Task: estimate the DFT-PBEsol result for Ni2ZnO4 in Fd-3m, no. 227.
Answer: mean atomic volume 9.7 Å³ per atom

Q: What does MACE-MPA-0 (machine-learned potential) give for CaSrTi2O6 in P4mm (-3% biaxial strain in the (001) plane)?
A: The mean atomic volume is 13.1 Å³ per atom.

Q: What does GLLB-SC give for Ag2CO3 in P21/m (remark: doubtful)?
A: The hole effective mass m_h* harmonically averaged over directions is 1.250 m_0.

Q: What does DFT-PBEsol give for SbNbO4 in Cmmm (at 4 GPa)?
A: The mean atomic volume is 13.0 Å³ per atom.
Experimentally, SbNbO4 (Pna21) at ambient pressure has a volume of 13.47 Å³/atom (diffraction).

Task: estimate the DFT-PBE result for CoMn2V3C in Fd-3m, no. 227.
Answer: mean atomic volume 11.4 Å³ per atom

Task: estimate the PBE+D3 result for Al5NP4 in Imm2.
Answer: mean atomic volume 18.3 Å³ per atom

Q: What does HSE06+D3(BJ) give for an atomically thin sheet of In2ZnS4 (-1.2% biaxial strain in its plane) (remark: doubtful)?
A: The ionization potential (IP) is 4.11 eV.

Task: estimate the WC result for rutile TiO2 in P42/mnm (remark: doubtful).
Answer: average electron effective mass 0.83 m_0
Experimentally, TiO2 (anatase, I41/amd) has an electron mass of 1 m_e (smallest effective mass, slightly oxygen-deficient).